r2SCAN gives TaNiGa [P-62m] (+2% isotropic strain within the (0001) plane) a computed band gap E_g of 0.00 eV.
PBE0 predicts that Ga7AlSe5S3 [P3m1] has a computed band gap E_g of 2.76 eV.
HSE06 predicts that Pb3CdSe2Te2 [R-3m] (-0.75% isotropic strain within the (11-20) plane) has a computed band gap E_g of 1.00 eV.
r2SCAN predicts that LaY3Si4 [Cm] (Cm ordering, 39% unlike pairs) has a computed band gap E_g of 0.00 eV.
PBEsol gives CdZn3O4 [R-3m] a computed band gap E_g of 0.25 eV. As measured, CdZn3O4 (alloy, P63mc) has a band gap of 2.46 eV (film, near-band-edge luminescence).
r2SCAN predicts that CsReCl6 [R-3m] (at a pressure of 2 GPa) has a computed band gap E_g of 0.00 eV.
HSE06 gives Cs2ScBr5 [P4/mmm] (cell parameters taken from Cs2ScCl5) a computed band gap E_g of 3.99 eV.
r2SCAN gives Ru2CoAl4 [R-3m] a computed band gap E_g of 0.00 eV.
DD-r2SCANH predicts that α-oxygen (O) (initial space group C2/m) has a computed band gap E_g of 10.30 eV.
PBEsol predicts that Pb4HfZr3S12 [Pm] has a computed band gap E_g of 1.06 eV.
r2SCAN predicts that Au2CdZn [P4/mmm] (initial space group P4/mmm) has a computed band gap E_g of 0.00 eV.
HSE06+D3(BJ) predicts that C2N2S4 [P21/c] has a computed band gap E_g of 3.97 eV.